compound; space group; system; lab value; theory; remark; calculated band gap [eV]
Ag4C2S3O3; No. 6; -; -; BEEF-vdW; doubtful: it relaxed to a cell whose proportions differ from the given one's by over 8%; 1.60
InAl2PAs2; No. 119; P = 1 GPa; -; HSE06 hybrid DFT; -; 2.03
B11 TiCu; -; sheared by +3% between the [100] and [001] axes; -; HSE06 hybrid DFT; -; 0.00
r-BN; No. 160; -; optical gap = 5.95 eV (3-layer polytype, 8 K, micro-photoluminescence); LDA (VWN); -; 3.92
NaLiScMnSe4; No. 10; -; -; HSE06 hybrid DFT; -; 0.00
K2SCl6; No. 225; -; -; HSE06 hybrid DFT; -; 2.92
La3Tl3S3Te2Se; Cm; -; -; evGW@r2SCAN; -; 3.20
Ca3ZnAg2; No. 123; -; -; BLYP; -; 0.00
SrO; No. 136; cell parameters taken from BaO; unstrained SrO (phase not stated): band gap = 5.7 eV (indirect, approximate); HSE06 hybrid DFT; -; 3.27
BaCu4Sb2; Cmmm; -; -; r2SCAN meta-GGA; -; 0.00
V2Pd; No. 69; -; -; rSCAN; -; 0.00
K2NiF4-type Ba2SnO4; -; uniaxial [100] strain of +4.5%, laterally clamped; -; evGW0@r2SCAN; -; 4.44
B2GaAl2N5; No. 119; -; -; HSE06 hybrid DFT; -; 3.93
Al4PAsSb2; No. 115; -; -; HSE06 hybrid DFT; -; 1.29
GaNbO4; No. 119; -; -; DFT (PBEsol); -; 1.83
Si3CSn2; No. 44; -; -; DFT-LDA; -; 0.00